First-principles data

| Compound | Space group | Theory | Atomic volume [Å3/atom] | measured |
|---|---|---|---|---|
| Cr3Ga | #123 | r2SCAN | 13.6 | Cr3Ga (Pm-3n): volume = 12.58 Å³/atom (diffraction) |
| Li6Eu2P5 | #139 | r2SCAN | 17.3 | - |
| Na3TbEr2Te6 | #12 | r2SCAN+rVV10 | 30.7 | - |
| La2ScGe2 | P4/mbm | r2SCAN | 26.2 | - |